First-principles data

Crystal & Symmetry & System & Functional & Result & lab value \\
\hline
TiS3 & P21/m, #11 & sheared by +1.8% between the [100] and [010] axes & HSE06+D3 & calculated energy gap 1.0 eV & unstrained TiS3 (P21/m): band gap 0.9 eV (77 K, photocurrent spectroscopy) \\
V8CrMo & C2/m, #12 & - & r2SCAN meta-GGA & density of states N(E) averaged over approximately EF ± 0.2 eV 1.350 states/eV per atom & - \\